Simulation summary

Sc (Im-3m) / SevenNet-0 (machine-learned potential) / mean atomic volume 24.8 Å³/atom [experiment: Sc (P63/mmc): volume = 24.97 Å³/atom (diffraction)]
BaAl2PbO6 (P4/mmm, No. 123), P = 1.5 GPa / r2SCAN / lattice parameter along the a axis 3.844 Å / lattice parameter c 7.478 Å / mass density 7.431 g/cm³ / mean distance to the closest neighbouring atom 2.039 Å
TlGaPAs (Pmm2, No. 25), uniaxial strain ε = +2% along [001] / PBEsol / lattice parameter along the a axis 4.054 Å / lattice parameter b 4.095 Å / lattice parameter c 6.002 Å / mass density 6.332 g/cm³ / mean distance to the closest neighbouring atom 2.471 Å / shortest center-to-vertex distance in the Ga coordination polyhedron 2.408 Å
δ-NbN / AM05 / mean atomic volume 10.5 Å³/atom [experiment: volume = 10.57 Å³/atom (diffraction)]
Mn6AgZnN2 (P4/mmm) / LDA / lattice parameter along the a axis 3.722 Å / lattice parameter c 7.552 Å / mass density 8.425 g/cm³ / mean distance to the closest neighbouring atom 2.015 Å
cotunnite (PbCl2) (Pnma), +4.5% biaxial strain in the (001) plane / PBE0@PBE / theoretical lowest direct bandgap 5.600 eV [experiment: unstrained PbCl2 (orthorhombic, Pnma): band gap = 4.86 eV (5 K, from n=1 and n=2 excitons, assumed hydrogenic, exciton series)]
ordered Ge1.5Si1.5N4 (P-6, No. 174), uniaxial strain ε = +0.5% along [0001] / PET-OMat-S (machine-learned potential) / mean atomic volume 11.6 Å³/atom
monoclinic HfO2 (P21/c, No. 14), (010)-plane biaxial strain: -4.5%, cell clamped out of plane / PBE / theoretical lowest direct bandgap 4.501 eV [experiment: unstrained HfO2 (monoclinic, P21/c): smallest direct gap = 5.61 eV (powder, 300 K, diffuse reflectance)]
Bi2PbSnO6 (R-3, No. 148) / MACE-MPA-0 (machine-learned potential) (remark: without LO-TO splitting) / ω_max(Γ) 559 cm⁻¹
ordered Ga0.75Al0.25As (Pm, No. 6), (001)-plane biaxial strain: +2%, cell clamped out of plane / PET-OMAD-S (machine-learned potential) / E_strain 8.976 meV atom⁻¹ / mean in-plane normal stress in the tension-positive convention 2.975 GPa
Ag3Cu3Sn2 (Pmm2), -0.5% biaxial strain in the (001) plane / PBEsol / longest Cu bond length in the first coordination shell 3.044 Å / ε_zz (z normal to the (001) plane) 0.708 %
ordered TiSe1.5S1.5, atomically thin sheet / MACE-MPA-0 (machine-learned potential) (remark: doubtful; without LO-TO splitting) / ω_max(Γ) 497 cm⁻¹
PbMgSeTe (R3m, No. 160) / PBE / theoretical bandgap 0.55 eV
Al2PbSnO6 (P4/mmm) / vdW-DF-C09 / mean atomic volume 14.3 Å³/atom
BeCd3Se2Te2 (P3m1, No. 156) / SevenNet-0 (machine-learned potential) (remark: without LO-TO splitting) / ω_max(Γ) 458 cm⁻¹
ordered W0.25Mo0.75Te2 (Pmm2, No. 25), biaxially strained by -2% in the (010) plane / PBE0@PBE / theoretical lowest direct bandgap 1.909 eV
GeSi2N4 (Cc, No. 9), (001)-plane biaxial strain: +2%, cell clamped out of plane / PBE+D3 / theoretical lowest direct bandgap 2.982 eV
rock-salt LaSb, (001)-plane biaxial strain: +2%, cell clamped out of plane / WC+SOC (remark: doubtful) / DOS within ~0.2 eV of E_F 0.145 states/eV per atom
ScI3 (P-31m, No. 162) / PBE+D3(BJ) / total (electronic + ionic) dielectric constant 9.6
CdHgZn2Se4 (P3m1, No. 156), biaxially strained by +1% in the (11-20) plane / RPBE / E_strain 1.134 meV atom⁻¹ / mean in-plane normal stress in the tension-positive convention 0.658 GPa
SrFe2ZrO6 (Imm2) / PBEsol / longest Fe bond length in the first coordination shell 2.072 Å
ScAs (F-43m) / PBE / total (electronic + ionic) dielectric constant 12.9
Si2GeO6 (C222, No. 21), P = 5 GPa / PBE / CBM effective mass 0.55 mₑ
cubic perovskite BaTiO3 / r2SCAN / mean atomic volume 12.9 Å³/atom [experiment: volume = 12.86 Å³/atom (diffraction)]
willemite-II Si3N4 (I-43d, No. 220), (001)-plane biaxial strain: +3%, cell clamped out of plane / HSE06@PBE / theoretical bandgap 5.28 eV [experiment: unstrained Si3N4 (amorphous): band gap = 5.0 eV (approximate value)]
La2FeAlO6 (P4/mmm, No. 123) / PBE / mass density 6.736 g/cm³ / mean distance to the closest neighbouring atom 2.064 Å / lattice parameter along the a axis 3.821 Å / lattice parameter c 7.711 Å / average of the 6 shortest interatomic distances from the Fe site 1.927 Å
AlB7N8 (Imm2) / GFN1-xTB (tight binding) (remark: doubtful: it relaxed to a cell whose proportions differ from the given one's by over 8%) / directionally averaged hole effective mass (harmonic mean) 1.526 mₑ
Cs2MgH2F2 (I4/mmm, No. 139), uniaxial strain ε = -3% along [001] / PET-MAD-S 1.6 (machine-learned potential) / mean atomic volume 18.4 Å³/atom
ilmenite-type ZnSnO3 / GLLB-SC (remark: doubtful) / directionally averaged hole effective mass (harmonic mean) 3.581 mₑ
Zn2GeO3 (P3m1, No. 156) / LDA (VWN) / directionally averaged hole effective mass (harmonic mean) 1.894 mₑ
CaHfMoO6 (P312, No. 149) / MACE-MPA-0 (machine-learned potential) / C44 33.74 GPa / Poisson's ratio (Voigt–Reuss–Hill average) 0.297 / polycrystalline P-wave velocity 5.250 km s⁻¹ / v_t (polycrystal) 2.823 km s⁻¹ / θ_D from the mean sound velocity 391.0 K
YSc2N3 (Immm, No. 71), P = 6 GPa / PBE / lattice parameter along the a axis 3.250 Å / lattice parameter b 4.627 Å / lattice parameter c 9.773 Å / mass density 4.991 g/cm³ / mean distance to the closest neighbouring atom 2.257 Å